Calculated properties

According to PBEsol+SOC, BaAgCuZn (space group R3m) (remark: doubtful: it includes the strain energy of another functional's geometry) has an E_form of -0.13 eV per atom.

According to DFT-HSE06, ordered Y3Al0.5Ga0.5N (space group Fm-3m, cubic) (+6.75% shear deformation between [110] and [001]) has a density of states N(E) averaged over approximately EF ± 0.2 eV of 0.343 states/eV per atom, a ΔE vs. the undeformed cell of 21.46 meV atom⁻¹ and a τ_shear of 4.742 GPa.

According to PBEsol+D3, wurtzite BAs (+1% biaxial strain parallel to (10-10)) has a V/N of 13.7 Å^3/atom. Experiment gives unstrained BAs (F-43m) a volume of 13.63 Å³/atom (diffraction).

According to DFT-PBEsol, LiVSe3 (space group Cm, monoclinic) has a bulk elastic modulus of 21 GPa.

According to r2SCAN+rVV10, HfTiNi2Ge4 (space group P4mm) (remark: doubtful: it includes the strain energy of another functional's geometry) has an E_form of -0.50 eV per atom.

According to DFT-PBEsol, Rb2PbI4 (space group C2/m) has a bulk elastic modulus of 12 GPa.

At the HSE06+D3 level, Te4As3PI4 (space group P3m1, trigonal) shows a V/N of 31.1 Å^3/atom.

According to DFT-HSE06, Ba4Zn3HgAs4 (space group P1) has an E_form of -0.88 eV per atom.

According to DFT-PBEsol, CuSnBi (space group F-43m, cubic) has a calculated band gap Eg of 0.00 eV.

According to r2SCAN+D3(BJ)-ATM, SrYInSnO6 (space group R3, rhombohedral) has a V/N of 14.0 Å^3/atom.

At the HSE06+D3 level, CaMgAsCl (space group R-3m, rhombohedral) shows a calculated band gap Eg of 2.68 eV.

At the SevenNet-0 (machine-learned potential) level, Y6C2NO3 (space group C2/m, monoclinic) (P = 2 GPa) shows a V/N of 14.9 Å^3/atom.

At the DFT-r2SCAN level, YTiB4 (space group Immm, orthorhombic) shows a density of 4.814 g/cm³, a mean nearest-neighbor separation of 2.055 Å, a unit cell dimension a of 3.157 Å, a unit-cell parameter b of 5.479 Å, a cell length c of 7.180 Å and an average Ti-site bond length (12 nearest neighbors) of 2.554 Å.

At the DFT-r2SCAN level, LaCrO4 (space group I4_1/a, tetragonal) shows an E_form of -2.82 eV per atom.

At the PET-OMAD-S+D3(BJ) (machine-learned potential) level, Rb2NaInI4 (space group P2/m, monoclinic) shows a V/N of 39.4 Å^3/atom.

At the DFT-HSE06 level, Ba3Sr5Pb16 (space group Pm) shows a calculated band gap Eg of 0.00 eV.

At the MS0 level, AgLu2AsSe2 (space group I-4m2, tetragonal) shows a reciprocal of the direction-averaged inverse hole effective mass of 0.807 m₀.

According to evGW0@PBEsol, alpha-SeO2 has a calculated minimum direct band gap of 5.901 eV.

At the DFT-PBEsol level, Sr3Sc4O9 (space group R3, rhombohedral) shows an E_form of -3.33 eV per atom.

According to r2SCAN+D3(BJ), Pt3TeS5 (space group Cm) has an avg. distance from Pt to its 6 NNs of 2.443 Å.

According to MACE-MPA-0 (machine-learned potential), CoNiCuAl3 (space group Amm2, orthorhombic) (remark: without LO-TO splitting) has a maximum zone-center phonon frequency (no LO-TO splitting) of 360 cm⁻¹.

At the optB88-vdW level, TlHgInCl6 (space group P312, trigonal) (remark: doubtful: it relaxed to a cell whose proportions differ from the given one's by over 8%) shows a V/N of 30.0 Å^3/atom.

According to DFT-HSE06, MnCo2Al3 (space group P4/mmm) (remark: doubtful) has an E_form of -0.33 eV per atom.

According to DFT-r2SCAN, V2Al3 (space group C2/m, monoclinic) (uniaxial strain ∥ [001]: +2%) (remark: without LO-TO splitting) has a maximum zone-center phonon frequency (no LO-TO splitting) of 371 cm⁻¹.

According to DFT-PBEsol, VFe2Ga (space group Fm-3m) has an elastic stiffness constant C44 of 140.4 GPa, a Poisson's ratio (Voigt–Reuss–Hill average) of 0.272, a polycrystalline longitudinal sound velocity of 7.045 km s⁻¹, an aggregate shear-wave velocity VS of 3.941 km s⁻¹ and a θD^el of 583.0 K.

At the HSE06+D3(BJ) level, PoTeSe4 (space group P2/m, monoclinic) (+1.8% shear deformation between [100] and [010]) shows a calculated band gap Eg of 0.63 eV.

According to DFT-PBEsol, InS (space group Pnnm) has a lowest optical phonon frequency at Γ (imaginary shown as negative) of 40.77 cm⁻¹, an average κL at room temperature of 4.247 W/m·K and a κl,avg (300 K, no isotope scattering) of 4.255 W/m·K.

According to DFT (LDA), Y3Ga (space group P4/mmm, tetragonal) has a density of states N(E) averaged over approximately EF ± 0.2 eV of 1.052 states/eV per atom and an average band velocity magnitude at EF of 2.753 10⁵ m/s.

According to DFT-PBEsol, ordered MgSn2TeS0.5Se1.5 (space group Cm, monoclinic) has a lowest optical phonon frequency at Γ (imaginary shown as negative) of 32.39 cm⁻¹.

At the DFT-r2SCAN level, ordered Ti2Ge0.5Si0.5C (space group P-6m2, hexagonal) shows a resistivity ρ at 300 K of 21.2 uOhm cm.

According to PBEsol+DMFT, AgNiTe2 (space group R-3m) has a highest long-lived on-site d-electron moment in the paramagnetic (PM) phase of 0.145 Bohr magnetons, a largest instantaneous d-shell magnetic moment of 1.015 Bohr magnetons and a quasiparticle mass renormalization of 1.242.

At the evGW0@r2SCAN level, Ge3P4 (space group P-43m, cubic) shows a calculated minimum direct band gap of 0.893 eV.